{"compound": "ThSb2", "space_group": "Cmme", "system": "neutral Th vacancy, under +1.5% of biaxial strain in the (110) plane, 24-atom cell", "method": "PBEsol", "density of states within about 0.4 eV of the Fermi level [states/eV per atom]": 0.659}
{"compound": "orthorhombic ZrScAgHg5", "space_group": "Amm2", "method": "r2SCAN", "energy of formation [eV/atom]": -0.19}
{"compound": "M'-YTaO4", "method": "revPBE", "calculated widest gap near the Fermi level [eV]": 4.072, "calculated gap between filled and empty levels [eV]": 4.072, "expt.": "optical gap 5.1 eV (at an unstated temperature, from absorption and luminescence, on a powder)"}
{"compound": "InGaAlAs3", "space_group": "Imm2", "system": "(010) surface, 4.2 Å film", "method": "PBE0@PBE", "electron affinity [eV]": 3.26}
{"compound": "rhombohedral YCl", "space_group": "R-3m", "system": "2D form, 1 ML", "method": "rev-vdW-DF2", "work function [eV]": 4.97}
{"compound": "Ga5P2AsSb2", "space_group": "Cm", "system": "neutral Ga-on-Sb antisite (site 2 of 2), 30-atom cell", "method": "PBE+D3", "net spin moment of the cell [μB]": 0.000, "largest spin moment on one atom [μB]": 0.000}
{"compound": "HfZrN2", "space_group": "I41/amd", "system": "(001) surface, 9.1 Å film", "method": "r2SCAN", "work function [eV]": 1.97}
{"compound": "rhombohedral InTe", "space_group": "R3m", "method": "PBE+D3", "calculated smallest direct gap [eV]": 0.208, "expt.": "InTe (I4/mcm): band gap 0.22 eV (polycrystal, optical absorption)"}
{"compound": "trigonal SrSnMoO6(11-20)", "space_group": "P312", "system": "thickness t = 5.3 Å", "method": "PBE", "ionization energy [eV]": 6.96}
{"compound": "tetragonal SnCuO2(100)", "space_group": "P4/nmm", "system": "thickness t = 5.7 Å", "method": "revPBE+D3(BJ)", "remark": "doubtful: it includes the strain energy of another functional's geometry", "surface energy [J/m2]": 0.73}
{"compound": "tetragonal ZnS(001)", "space_group": "P4_2/mnm", "system": "thickness t = 11.4 Å", "method": "PET-OMat-S (machine-learned potential)", "surface energy [J/m2]": 0.44}
{"compound": "tetragonal K2PtH4(100)", "space_group": "I4/mmm", "system": "thickness t = 14.2 Å", "method": "PET-OMat-S (machine-learned potential)", "surface energy [J/m2]": 0.21}